## ilmenite-type MgGeO3
AM05 results
volume: 9.8 Å³ per atom
measured: volume 9.67 Å³/atom (diffraction)

## Ti2NbWN2 in #99
LDA results
formation energy: -0.79 eV per atom